[r2SCAN+rVV10] vacancy-ordered double perovskite K2TiCl6 in Fm-3m: shear modulus G = 10.7 GPa, E-modulus = 27.4 GPa, negative ratio of transverse to axial strain = 0.28, density = 2.48 g/cc, bulk modulus (K) = 20.8 GPa, A^U = 0.67 [lab value: density = 2.4 g/cm³ (298 K)]
[r2SCAN+rVV10] C18H28N4O8 in P-1: shear modulus G = 6.8 GPa, E-modulus = 16.9 GPa, negative ratio of transverse to axial strain = 0.25, density = 1.40 g/cc, bulk modulus (K) = 9.5 GPa, A^U = 12
[r2SCAN meta-GGA] Au4 Ti3 in No. 139: shear modulus G = 60.8 GPa, E-modulus = 162 GPa, negative ratio of transverse to axial strain = 0.33, density = 13.1 g/cc, bulk modulus (K) = 160 GPa, A^U = 2.0
[r2SCAN meta-GGA] RbNaNiAs2 in Cmcm: shear modulus G = 18.3 GPa, E-modulus = 45.2 GPa, negative ratio of transverse to axial strain = 0.24, density = 4.36 g/cc, bulk modulus (K) = 28.5 GPa, A^U = 0.40
[r2SCAN meta-GGA] Au1 Ca2 Sn1 in No. 123: shear modulus G = 26.2 GPa, E-modulus = 66.8 GPa, negative ratio of transverse to axial strain = 0.27, density = 6.39 g/cc, bulk modulus (K) = 49.0 GPa, A^U = 0.17
[r2SCAN meta-GGA] Mn1 P1 V1 in No. 62: shear modulus G = 115 GPa, E-modulus = 284 GPa, negative ratio of transverse to axial strain = 0.24, density = 6.34 g/cc, bulk modulus (K) = 178 GPa, A^U = 0.39
[r2SCAN meta-GGA] Mn1 Pd1 Si1 in No. 189: shear modulus G = 68.1 GPa, E-modulus = 176 GPa, negative ratio of transverse to axial strain = 0.29, density = 7.34 g/cc, bulk modulus (K) = 142 GPa, A^U = 0.21
[r2SCAN meta-GGA] S1 Sb4 Sc5 in No. 139: shear modulus G = 44.1 GPa, E-modulus = 110 GPa, negative ratio of transverse to axial strain = 0.25, density = 5.15 g/cc, bulk modulus (K) = 73.2 GPa, A^U = 0.82
[r2SCAN+U] Na2UF6 in P-3: shear modulus G = 33.3 GPa, E-modulus = 84.8 GPa, negative ratio of transverse to axial strain = 0.27, density = 5.75 g/cc, bulk modulus (K) = 62.5 GPa, A^U = 0.13 [lab value: Na2UF6 (α, cubic fluorite, Fm-3m): density = 5.08 g/cm³ (X-ray diffraction)]
[r2SCAN meta-GGA] ZrNi4Al3 in R-3m: shear modulus G = 67.4 GPa, E-modulus = 177 GPa, negative ratio of transverse to axial strain = 0.31, density = 6.41 g/cc, bulk modulus (K) = 152 GPa, A^U = 0.89
[r2SCAN meta-GGA] Ni5 Ti4 Zn1 in No. 123: shear modulus G = 36.0 GPa, E-modulus = 101 GPa, negative ratio of transverse to axial strain = 0.40, density = 7.03 g/cc, bulk modulus (K) = 172 GPa, A^U = 2.6
[r2SCAN meta-GGA] Fe5 Mn1 V6 in No. 71: shear modulus G = 97.3 GPa, E-modulus = 226 GPa, negative ratio of transverse to axial strain = 0.16, density = 6.87 g/cc, bulk modulus (K) = 112 GPa, A^U = 0.00
[r2SCAN+U] Ni2 O24 P6 Ti3 V1 in No. 1: shear modulus G = 55.7 GPa, E-modulus = 148 GPa, negative ratio of transverse to axial strain = 0.33, density = 3.38 g/cc, bulk modulus (K) = 143 GPa, A^U = 0.33
[r2SCAN meta-GGA] Sc2 Si4 V3 in No. 14: shear modulus G = 110 GPa, E-modulus = 261 GPa, negative ratio of transverse to axial strain = 0.19, density = 4.42 g/cc, bulk modulus (K) = 138 GPa, A^U = 0.10
[r2SCAN+rVV10] ordered BaGa₀.₅Al₀.₅ in No. 160: shear modulus G = 9.6 GPa, E-modulus = 24.8 GPa, negative ratio of transverse to axial strain = 0.29, density = 3.87 g/cc, bulk modulus (K) = 18.9 GPa, A^U = 13
[r2SCAN meta-GGA] antifluorite Mg₂Ge: shear modulus G = 49.6 GPa, E-modulus = 115 GPa, negative ratio of transverse to axial strain = 0.16, density = 3.12 g/cc, bulk modulus (K) = 55.8 GPa, A^U = 0.01 [lab value: shear modulus = 46.9 GPa (single crystal, isotropic average of measured single-crystal elastic constants), density = 3.08 g/cm³ (antifluorite), bulk modulus = 54.6 GPa (single crystal, from measured single-crystal elastic constants)]
[r2SCAN+rVV10] Br4 Ga5 La10 in No. 140: shear modulus G = 20.9 GPa, E-modulus = 54.7 GPa, negative ratio of transverse to axial strain = 0.31, density = 6.30 g/cc, bulk modulus (K) = 47.4 GPa, A^U = 0.75
[r2SCAN+rVV10] C₁₄H₁₈N₄O₁₂Zn in No. 2: shear modulus G = 8.5 GPa, E-modulus = 22.3 GPa, negative ratio of transverse to axial strain = 0.31, density = 1.90 g/cc, bulk modulus (K) = 17.4 GPa, A^U = 7.1
[r2SCAN meta-GGA] marcasite LiO₂: shear modulus G = 38.3 GPa, E-modulus = 93.0 GPa, negative ratio of transverse to axial strain = 0.21, density = 2.41 g/cc, bulk modulus (K) = 49.7 GPa, A^U = 1.0
[r2SCAN+rVV10] F2 I2 O6 Sn1 in No. 4: shear modulus G = 22.9 GPa, E-modulus = 58.0 GPa, negative ratio of transverse to axial strain = 0.27, density = 5.28 g/cc, bulk modulus (K) = 40.2 GPa, A^U = 1.6
[r2SCAN+rVV10] As2 Cd1 Sr2 in No. 36: shear modulus G = 27.6 GPa, E-modulus = 68.7 GPa, negative ratio of transverse to axial strain = 0.25, density = 5.10 g/cc, bulk modulus (K) = 43.7 GPa, A^U = 0.52
[r2SCAN meta-GGA] Pd2 Zn1 in No. 62: shear modulus G = 52.0 GPa, E-modulus = 141 GPa, negative ratio of transverse to axial strain = 0.36, density = 10.8 g/cc, bulk modulus (K) = 165 GPa, A^U = 0.55
[r2SCAN meta-GGA] B4 Sc1 Ta1 in No. 71: shear modulus G = 257 GPa, E-modulus = 580 GPa, negative ratio of transverse to axial strain = 0.13, density = 7.96 g/cc, bulk modulus (K) = 258 GPa, A^U = 0.15
[r2SCAN+rVV10] F16 Sn7 in No. 15: shear modulus G = 12.6 GPa, E-modulus = 32.0 GPa, negative ratio of transverse to axial strain = 0.27, density = 4.97 g/cc, bulk modulus (K) = 21.9 GPa, A^U = 1.7
[r2SCAN meta-GGA] Cr1 Nb4 Ru3 in No. 123: shear modulus G = 61.3 GPa, E-modulus = 169 GPa, negative ratio of transverse to axial strain = 0.38, density = 9.74 g/cc, bulk modulus (K) = 240 GPa, A^U = 0.33
[r2SCAN meta-GGA] Ag2 Ba1 S4 V1 in No. 23: shear modulus G = 15.5 GPa, E-modulus = 41.1 GPa, negative ratio of transverse to axial strain = 0.33, density = 4.68 g/cc, bulk modulus (K) = 39.0 GPa, A^U = 0.40
[r2SCAN+rVV10] WZ InP: shear modulus G = 33.4 GPa, E-modulus = 86.5 GPa, negative ratio of transverse to axial strain = 0.30, density = 4.75 g/cc, bulk modulus (K) = 70.5 GPa, A^U = 0.23 [lab value: InP (F-43m): Young's modulus = 89 GPa, Poisson's ratio = 0.36, density = 4.81 g/cm³, bulk modulus = 71 GPa (from measured elastic constants); InP (zincblende, F-43m): shear modulus = 36.5 GPa (isotropic polycrystal average)]
[r2SCAN+rVV10] Cd2 Cu1 In1 Se4 in No. 8: shear modulus G = 17.2 GPa, E-modulus = 46.9 GPa, negative ratio of transverse to axial strain = 0.36, density = 5.69 g/cc, bulk modulus (K) = 56.0 GPa, A^U = 0.30
[r2SCAN meta-GGA] Mo1 Zr5 in No. 12: shear modulus G = 40.9 GPa, E-modulus = 108 GPa, negative ratio of transverse to axial strain = 0.32, density = 7.00 g/cc, bulk modulus (K) = 97.2 GPa, A^U = 0.28
[r2SCAN meta-GGA] Ag2 In1 Y8 in No. 12: shear modulus G = 24.6 GPa, E-modulus = 63.7 GPa, negative ratio of transverse to axial strain = 0.30, density = 5.44 g/cc, bulk modulus (K) = 52.2 GPa, A^U = 0.81
[r2SCAN meta-GGA] Ac1 N2 in No. 15: shear modulus G = 43.0 GPa, E-modulus = 113 GPa, negative ratio of transverse to axial strain = 0.32, density = 8.76 g/cc, bulk modulus (K) = 102 GPa, A^U = 1.8
[r2SCAN meta-GGA] Pd9 Sc2 V1 in No. 123: shear modulus G = 74.0 GPa, E-modulus = 193 GPa, negative ratio of transverse to axial strain = 0.31, density = 9.95 g/cc, bulk modulus (K) = 167 GPa, A^U = 0.61